Simulation summary

| Formula | Symmetry | System | measured | Functional | Remark | Volume per atom [Å^3/atom] |
|---|---|---|---|---|---|---|
| trigonal CsAlAsH | No. 156 | ε_biax = +0.8% in the (0001) plane | - | DFT-PBEsol | - | 24.3 |
| tetragonal Al2Cu | No. 141 | - | Al2Cu (I4/mcm): volume 14.96 Å³/atom (diffraction) | EAM (force field) | - | 14.8 |
| trigonal Ti2V2Cu3 | No. 156 | - | - | PET-MAD-S 1.6 (machine-learned potential) | - | 13.4 |
| trigonal HgCdSSe | No. 156 | - | - | Stillinger-Weber (force field) | - | 26.4 |
| tetragonal CrNi5Cu2 | No. 139 | - | - | DFT-r2SCAN | - | 10.9 |
| monoclinic AuAsSe | No. 11 | pressure: 4.5 GPa | - | DFT (LDA) | - | 19.1 |
| rhombohedral TiTaCo3Ag | No. 160 | - | - | EAM (force field) | - | 14.4 |
| monoclinic Sr2Bi2O7 | No. 12 | - | - | SCAN+rVV10 | - | 19.3 |
| monoclinic Cu2SnTe3 | No. 9 | Cc-ordered | - | DFT-r2SCAN | - | 28.7 |
| CO2-III | Cmce | at 2 GPa | CO2 (Pa-3) at ambient pressure: volume 14.82 Å³/atom (150 K, diffraction) | PBEsol+D3 | - | 11.8 |
| CaTiGeO5 | C2/c | - | - | MACE-MPA-0 (machine-learned potential) | - | 12.5 |
| rhombohedral SnGeSeTe | No. 160 | - | - | PET-MAD-S 1.6 (machine-learned potential) | - | 28.5 |
| tetragonal Nb5Ni2 | No. 139 | - | - | DFT-PBEsol | - | 15.6 |
| orthorhombic HfTiSi4 | No. 22 | ε_biax = +2.4% in the (001) plane | - | MACE-MPA-0 (machine-learned potential) | - | 15.7 |
| Cs2MgCoAg2S4 | C222 | - | - | SevenNet-0+D3(BJ) (machine-learned potential) | - | 25.0 |
| monoclinic Ag3InGa2Se6 | No. 12 | +4.5% [100] uniaxial strain | - | DFT-PBEsol | - | 20.7 |
| tetragonal Sc2CoAl4Ge2 | No. 139 | ε_biax = -2.4% in the (100) plane | - | DFT-HSE06 | - | 16.1 |
| tetragonal carbon bisulfide | No. 136 | - | - | rVV10 | - | 25.8 |
| orthorhombic BaAu2 | No. 65 | - | BaAu2 (P6/mmm): volume 27.44 Å³/atom (diffraction) | DFT-r2SCAN | - | 28.4 |
| tetragonal ZrVCu2Ga4 | No. 99 | +3% [100] uniaxial strain | - | PET-OMat-S (machine-learned potential) | - | 15.8 |
| monoclinic AuNi3Sn3 | No. 8 | - | - | PET-OMat-S (machine-learned potential) | - | 17.7 |
| orthorhombic Pb2ZnS2Se | No. 36 | - | - | DFT-PBEsol | - | 27.8 |
| SrPbO2 | P-3m1 | - | - | MACE-MPA-0 (machine-learned potential) | - | 17.9 |
| Ca2BiGaS5 | Cmc21 | at 6 GPa | - | DFT-r2SCAN | - | 20.8 |
| AlB2-type titanium diboride | - | - | volume 8.59 Å³/atom (diffraction) | LAK | - | 8.7 |
| Ge3Sn2SeTe4 | Imm2 | +3% biaxial strain in the (001) plane | - | DFT-PBEsol | - | 28.3 |
| K4Ta3NbO12 | Im-3m | +1% biaxial strain in the (111) plane | - | DFT-PBEsol | - | 12.8 |
| Zr2CoNi3Ge3 | Amm2 | - | - | r2SCAN+SOC | - | 14.2 |
| orthorhombic BaSrAu3Pb4As | No. 25 | - | - | DFT-HSE06 | - | 28.7 |
| tetragonal Pb5S2SeTe2 | No. 107 | ε_biax = +1.6% in the (110) plane | - | DFT-r2SCAN | - | 32.1 |
| tetragonal Cu2CdHfSe4 | No. 121 | +0.5% [001] uniaxial strain | - | DFT-PBEsol | - | 23.7 |
| orthorhombic nickel(II) selenite | No. 62 | - | - | DFT-r2SCAN | not the ground state | 10.9 |